Task: estimate the an optimally tuned hybrid with spin-orbit coupling result for Hf1 Mg2 N4 Ti1 (space group P2/m, #10).
Answer: theoretical band gap 1.40 eV

Q: What does r2SCAN+rVV10 give for Cs3InI4 (space group Im-3m)?
A: The mean electron effective mass is 0.41 electron masses.

Q: What does QSGW give for beta-stannous selenide?
A: The least direct gap by QSGW is 0.98 eV.
As measured, SnSe (orthorhombic layered Pmcn, Pnma) has a smallest direct gap of 1.05 eV (300 K, polarised white-light reflection/transmission).

Task: estimate the DFT (r2SCAN) result for a dilute Hf impurity in B16 Hf1 Y7 (space group P6/mmm, #191).
Answer: heat of solution of the dopant -0.97 eV, heat of solution of the dopant at saturation 0.51 eV, change of volume by one atom of the dopant -7.6 Å³ and binding energy of the dopant with a vacancy -0.35 eV